Task: estimate the AM05 result for a neutral Ta vacancy (site 2 of 2) in hexagonal PbTa3S6 [P6_3/mcm] (40 atoms/cell).
Answer: average DOS within approximately ±0.4 eV of the Fermi level 0.335 states/eV per atom

Task: estimate the MS1 result for a Sb dopant on a Cd site in tetragonal Zn2SnCdTe4 [I-4] (1 out of 4) (remark: doubtful: it includes the strain energy of another functional's geometry).
Answer: substitution energy 2.1 eV

Q: What does r2SCAN+rVV10 give for a monoclinic NiNbHfSi2(010) slab [C2/m] (5.7 Å slab)?
A: The average DOS within approximately ±0.2 eV of the Fermi level is 0.789 states/eV per atom.

Task: estimate the r2SCAN+SOC result for the (100) surface of TlSe-type InGaSe2 [I4/mcm] (12.2 Å film).
Answer: calculated band gap Eg 0.0 eV

Task: estimate the DFT-PBEsol result for a tetragonal ZnCoMn2(110) slab [P4mm] (4.0 Å slab).
Answer: mean NN distance 2.400 angstrom, z_max − z_min of the slab's atomic positions 3.088 angstrom and shortest interatomic distance 2.298 angstrom

Q: What does DFT-PBEsol give for a neutral Al-on-Ir antisite in IrRh4Al5 [P4/mmm] (40-atom cell)?
A: The average DOS within approximately ±0.4 eV of the Fermi level is 0.350 states/eV per atom.

Q: What does r2SCAN+rVV10 give for a P dopant on a Cu site in 3R-CuLaO2 (1 out of 8)?
A: The substitution energy is -0.5 eV.

Q: What does DFT (r2SCAN) give for a Ca dopant on a Sr site (site 2 of 2) in rhombohedral CuSr2Si [R3m] (1 out of 26)?
A: The unit-cell parameter a is 4.208 angstrom, the c is 24.59 angstrom, the average bond length at the dopant site (6 nearest neighbors) is 3.069 angstrom and the relative change in volume per atom is -0.541 %.

Q: What does DFT (r2SCAN) give for an orthorhombic In2NiY(001) slab [Cmcm] (10.9 Å slab)?
A: The average DOS within approximately ±0.2 eV of the Fermi level is 0.736 states/eV per atom.

Task: estimate the AM05 result for the neutral H interstitial in rhombohedral In2YRbCl6 [R3] (30-atom supercell, referenced to the pure elements) (remark: doubtful: it includes the strain energy of another functional's geometry).
Answer: E_form 1.6 eV

Task: estimate the r2SCAN-L result for monoclinic SnZrHf2Se8 [P2/m].
Answer: average DOS within approximately ±0.4 eV of the Fermi level 0.193 states/eV per atom

Q: What does vdW-DF3-opt1 give for a tetragonal CuPdSrAsSb(100) slab [P4/nmm] (9.0 Å slab) (remark: doubtful: it includes the strain energy of another functional's geometry)?
A: The γ_surf is 0.8 J m-2.

Q: What does DFT (r2SCAN) give for a neutral Pb vacancy (site 1 of 5) in orthorhombic Pb5S3SeTe [Imm2] (30 atoms/cell)?
A: The mean radial displacement of the defect's first coordination shell (positive outward) is 0.157 angstrom and the maximum change in position of a host atom is 0.210 angstrom.

Task: estimate the PBE0 result for As substituting for S in α-YSF [P4/nmm] (1 in 8).
Answer: calculated largest Eg near the Fermi energy 1.614 eV, calculated occupied-unoccupied gap 1.614 eV, net magnetic moment of the simulation cell (spin only) 1 μB and largest on-site spin moment 0.512 μB

Task: estimate the HISS result for an orthorhombic HgCd2S2Te(100) slab [Imm2] (12.9 Å slab).
Answer: conduction band minimum below the vacuum level 4.1 eV

Q: What does DFT-PBEsol give for a tetragonal SnGaAg2Ba(100) slab [P4/nmm] (11.8 Å slab)?
A: The γ_surf is 0.8 J m-2.

Task: estimate the hybrid DFT (HSE06) result for a neutral La vacancy (14-fold site) in orthorhombic GaPd2La5 [Fmmm] (32 atoms/cell).
Answer: average DOS within approximately ±0.4 eV of the Fermi level 0.831 states/eV per atom

Task: estimate the DFT (r2SCAN) result for rhombohedral IrFe3 [R-3m].
Answer: unit-cell parameter a 8.215 angstrom and c 2.635 angstrom

Task: estimate the hybrid DFT (HSE06) result for a cubic vanadium metal(111) slab [Im-3m] (7.7 Å slab).
Answer: average DOS within approximately ±0.2 eV of the Fermi level 0.872 states/eV per atom

Task: estimate the PET-OMat-S (machine-learned potential) result for a Lu dopant on a Sc site in tetragonal Sc2BaO4 [I4_1/amd] (1 out of 8).
Answer: substitution energy -0.5 eV

Q: What does PBEsol+DMFT give for Zr substituting for Co (site 1 of 2) in C14 TaCo2 [P63/mmc] (1 in 24)?
A: The maximum long-time d-shell magnetic moment in the paramagnetic phase is 0.414 μB and the maximum short-time (τ = 0) d-shell moment is 1.518 μB.

Q: What does DFT-PBEsol give for a Se dopant on a S site (next to 3 Hf and 3 Sc) in trigonal HfSc3C2S2 [P3m1] (1 out of 8)?
A: The substitution energy is 0.8 eV.

Task: estimate the PBEsol+SOC result for an Ag dopant on a Sr site (8-fold site) in monoclinic distrontium silicate (1 out of 8).
Answer: net magnetic moment of the simulation cell (spin only) 0.994 μB, largest on-site spin moment 0.382 μB and maximum magnitude of the site-projected orbital moment 0.048 μB

Task: estimate the DD-r2SCANH result for a Ge dopant on a Zn site in pyrite-type zinc dioxide (1 out of 8).
Answer: calculated largest Eg near the Fermi energy 4.580 eV and calculated occupied-unoccupied gap 4.580 eV
In the lab, ZnO2 (Pa-3) shows a band gap of 4.6 eV (nanostructure, optical absorption).

Q: What does DFT (r2SCAN) give for a neutral Se-on-Te antisite defect (site 4 of 5) in monoclinic Zn6SeTe5 [Cm] (36 atoms/cell)?
A: The mean radial displacement of the defect's first coordination shell (positive outward) is -0.133 angstrom and the maximum change in position of a host atom is 0.139 angstrom.

Task: estimate the r2SCAN+SOC result for the (100) surface of SrMgPd2Ga [I-4m2] (8.4 Å film).
Answer: WF 3.5 eV

Q: What does HISS give for a monoclinic HgPb2S2I2(010) slab [C2/m] (4.4 Å slab) (remark: doubtful: it includes the strain energy of another functional's geometry)?
A: The γ_surf is 0.1 J m-2.

Q: What does optB88-vdW give for rhombohedral Sn4Pd2Sb [R-3m]?
A: The average DOS within approximately ±0.4 eV of the Fermi level is 0.478 states/eV per atom.

Q: What does DFT (r2SCAN) give for Si2CSn [Ama2]?
A: The ρ_calc is 4.498 g/cc, the mean NN distance is 1.988 angstrom, the unit-cell parameter a is 3.183 angstrom, the unit-cell edge length b is 11.11 angstrom, the c is 7.808 angstrom and the mean C–neighbor distance (4 nearest neighbors) is 1.988 angstrom.

Task: estimate the DFT (r2SCAN) result for a neutral Ga vacancy in rhombohedral GaScN2 [R-3m] (28-atom supercell, referenced to the pure elements).
Answer: E_form 6.0 eV

Q: What does DFT-PBEsol give for a monoclinic Hf2N2O(100) slab [C2/m] (4.4 Å slab)?
A: The ionization energy is 4.8 eV.

Task: estimate the hybrid DFT (HSE06) result for a cubic thallium hexafluorogermanate(110) slab [Fm-3m] (12.0 Å slab).
Answer: calculated band gap Eg 6.0 eV